VHfN₂ in No. 160 by PBEsol → S-wave velocity of the polycrystalline material 2.869 km s⁻¹, elastic Debye temperature θD 413.3 K
K2Te in Fm-3m by PBE+D3(BJ) → computed band gap Eg 2.13 eV
diniobium carbide (Nb₂C) in No. 164 by r²SCAN → volume per atom 14.1 Å³ per atom
cobalt aluminide (CoAl) in No. 123, at the lattice parameters of TaAl by PBEsol → ⟨dNN⟩ 2.805 Å, mean distance between the cobalt site and the 12 closest atoms 2.851 Å
Zn₂MgSe₃ in No. 119 by PET-OMAD-S (machine-learned potential) (remark: without LO-TO splitting) → ω_max(Γ) 315 cm⁻¹
PbAg in No. 123 by PBE (remark: doubtful: it includes the strain energy of another functional's geometry) → mixing energy relative to Pb and Ag in the Fm3̄m structure 96.34 meV/atom
AlInN₂ in No. 160, biaxially strained by +1.6% in the (0001) plane by PBE → me* 0.13 m₀
YGaN2 in P-4m2 by PBEsol → static dielectric constant 13.5
NbAlCP in No. 156 by r²SCAN → basal-plane ρλ 21.36 10⁻¹⁶ Ω m², c-axis resistivity scaling figure of merit (ρ0λ) 10.51 10⁻¹⁶ Ω m²
D022 Ga₃Nb by PBE+rVV10L → volume per atom 15.9 Å³ per atom; vs observed: volume 15.69 Å³/atom (diffraction)
B1 tantalum carbide, biaxially strained by -0.8% in the (001) plane by PET-OMAD-S (machine-learned potential) → min. optical phonon freq. at Γ (imag. as negative) 549.5 cm⁻¹
KRuF6 in R-3m by MACE-MPA-0 (machine-learned potential) → volume per atom 17.4 Å³ per atom
B2 CuPd in No. 221 by PBEsol → volume per atom 13.0 Å³ per atom; vs observed: volume 13.34 Å³/atom (diffraction)
Al2SbAs in P-4m2 by MS2 (remark: doubtful: it includes the strain energy of another functional's geometry) → mixing energy relative to AlAs and AlSb in the F4̄3m structure 36.56 meV/atom
zinc-blende aluminum phosphide by PBE → Hill-averaged shear modulus GH 47.23 GPa, aggregate Young's modulus Y (VRH) 119.0 GPa, elastic constant C11 125.7 GPa, elastic constant C12 60.96 GPa, elastic constant C44 60.82 GPa, largest normal-mode wavenumber at the simulation cell's Brillouin-zone center 427.0 cm⁻¹
TiNaSe₂ in No. 166 by PBEsol → DOS near EF (about ±0.2 eV) 0.575 states/eV per atom, average vF 2.856 10⁵ m/s, near-EF spin polarization 22.72 %, largest local spin magnetic moment μ_spin 0.395 Bohr magnetons
HgAl2S4 in I-4 by PET-OMAD-S (machine-learned potential) → bulk modulus B0 40 GPa
Hg₃CdS₄ in No. 215 by PBEsol → volume per atom 25.4 Å³ per atom
zinc-blende cadmium sulfide in No. 216 by PBE → computed band gap Eg 1.00 eV; vs observed: band gap 2.42 eV (sphalerite, 298 K)
CuPt-ordered InAlP2 in R3m by LDA → volume per atom 22.2 Å³ per atom
rhombohedral aluminum carbide, 12 GPa by PBEsol on HSE06 bands + spin-orbit coupling (remark: doubtful) → 300 K hole mobility along the crystallographic c axis 10.04 cm² V⁻¹ s⁻¹
AlCo₂Mo in No. 123, at the lattice parameters of NbCo₂Al by PBEsol (remark: doubtful) → λep 0.234
Al₃NiIrRu in No. 99 by PBEsol → DOS near EF (about ±0.2 eV) 0.272 states/eV per atom, Hill-averaged shear modulus GH 120.1 GPa, aggregate Young's modulus Y (VRH) 303.1 GPa, elastic constant C11 346.8 GPa, elastic constant C12 146.6 GPa, elastic constant C13 137.3 GPa
L12 Ir₃Hf by PBEsol → min. optical phonon freq. at Γ (imag. as negative) 134.6 cm⁻¹, mean free path le of conduction electrons at 300 K 9.531 nm
Ru₂LuSi₂ in No. 139 by PBEsol → mass per unit volume 9.057 g/cm^3, ⟨dNN⟩ 2.503 Å, lattice constant a 4.112 Å, cell length c 9.395 Å, mean distance between the lutetium site and the 18 closest atoms 3.175 Å; vs observed: a = 4.136, c = 9.417 Å (diffraction)
ZrNbC2 in P4/mmm, 1 + 1 superlattice by PBE → volume per atom 12.0 Å³ per atom
rock-salt strontium telluride, 0.5 GPa by MS2 → me* 0.35 m₀
diamond cubic tin, biaxially strained by -1.5% in the (001) plane by PBEsol → computed band gap Eg 0.00 eV; vs observed: unstrained Sn (Fd-3m): band gap 0 eV (at an unstated temperature)
rutile GeO2 in P42/mnm, at 6 GPa by PBE → me* 0.22 m₀
calcium carbide (CaC₂) in No. 139, biaxially strained by +0.8% in the (100) plane by PBEsol → min. optical phonon freq. at Γ (imag. as negative) 232.2 cm⁻¹
W₂Ti in No. 139 by PBEsol → elastic Debye temperature θD 281.6 K
NaCl-type indium monotelluride by PW91 → DOS near EF (about ±0.2 eV) 0.457 states/eV per atom, average vF 10.08 10⁵ m/s